Calculated properties

formula	space group	case	theory	remark	result	lab value
Ag$_6$AsPO$_8$	R3, no. 146	-1.5% biaxial strain in the (10-10) plane	DFT-PBEsol	doubtful	directionally averaged hole effective mass (harmonic mean) 2.586 m0	-
CoNiInSb	Pmma	+3% biaxial strain in the (100) plane, other dimensions held	DFT-PBEsol	-	⟨d$_{NN}$⟩ 2.560 angstrom; minimum distance from Ni to its nearest neighbors 2.493 angstrom; maximum first-shell bond length around nickel 2.674 angstrom	-
In$_2$AuIrCd$_4$	P$\bar{6}$m2, no. 187	-	mBEEF	-	density of states within about 0.2 eV of the Fermi energy 0.243 states/eV per atom	-
Ni$_3$PdGe$_2$	P4mm, no. 99	-	DFT-r2SCAN	-	enthalpy of formation -0.33 eV per atom	-
Ti3IrPt2Si3	P3m1	-	DFT-r2SCAN	doubtful: the average over energy may be far from the value at the Fermi level itself, and can even change the other way	density of states within about 0.2 eV of the Fermi energy 0.484 states/eV per atom	-
Cu$_3$PdMg$_4$	P4/mmm, no. 123	-	DFT (LDA)	doubtful: it includes the strain energy of another functional's geometry	enthalpy of formation -0.23 eV per atom	-
WC	P2$_1$3, no. 198	-	MACE-MPA-0 (machine-learned potential)	-	relative energy vs. the P4/nmm polymorph -6.57 meV per atom	-
HgCrTe$_4$	P2/m, no. 10	-	DFT-r2SCAN	doubtful: it includes the strain energy of another functional's geometry	enthalpy of formation -0.14 eV per atom	-
NbTiGe$_2$Si$_2$	C2, no. 5	-2.4% uniaxial strain along [010]	PET-OMAD-S (machine-learned potential)	-	elastic strain energy 6.857 meV per atom; axial stress under uniaxial loading (tensile positive) -6.275 GPa	-
AlFe$_2$Ti	P4/mmm, no. 123	-0.75% biaxial strain in the (100) plane	PET-OMat-S (machine-learned potential)	without LO-TO splitting	highest-frequency Γ mode without LO–TO splitting 357 1/cm	-
HoSb2O4I	P4/mmm	-	DFT-PBEsol	-	cell volume per atom 16.8 Å³/atom	-
Pd$_2$PtMn	P4/mmm, no. 123	on the lattice of MnPtNi2	DFT-PBEsol	-	net spin moment 0.97 μ_B/atom	-
WV$_2$HfO$_{10}$	P4, no. 75	-	mBJ	doubtful	directionally averaged hole effective mass (harmonic mean) 8.206 m0	-
Co$_2$FeB$_4$	Immm, no. 71	-	DFT-PBEsol	-	polycrystalline P-wave velocity 8.290 km/s; polycrystalline shear wave velocity 4.366 km/s; elastic-constant Debye temperature T$_D$ 744.6 K	-
ZnSiO3	R3c	-	SevenNet-0 (machine-learned potential)	-	cell volume per atom 8.7 Å³/atom	ZnSiO3 (C2/c): volume = 11.05 Å³/atom (diffraction)
Zn$_2$Hg$_4$MgSe$_7$	Imm2, no. 44	-	DFT-r2SCAN	-	enthalpy of formation -0.57 eV per atom	-
AgLa$_4$Se$_7$	C2/m, no. 12	-	TM	-	density of states within about 0.4 eV of the Fermi energy 0.076 states/eV per atom	-
MgNiAs	F$\bar{4}$3m, no. 216	-	DFT-PBEsol	-	enthalpy of formation -0.43 eV per atom	-
MgCu2SiTe4	Amm2	-	SevenNet-l3i5 (machine-learned potential)	-	cell volume per atom 29.0 Å³/atom	-
Al2Si4Se11	P-1	-	rev-vdW-DF2	-	enthalpy of formation -0.38 eV per atom	-
Pd2PTe3	P-3m1	-	MACE-MPA-0 (machine-learned potential)	-	enthalpy of formation -0.21 eV per atom	-
monoclinic CaGe$_2$O$_5$	-	-	WC	-	calculated E$_g$ (direct) 2.767 eV	-
SrHfFe4Ge4	C2/m	-	DFT (LDA)	-	net spin moment 0.62 μ_B/atom	-
ordered Sc$_{0.5}$Ga$_{0.5}$N	R$\bar{3}$m, no. 166	-	evGW0@r2SCAN	-	calculated E$_g$ (direct) 4.277 eV	-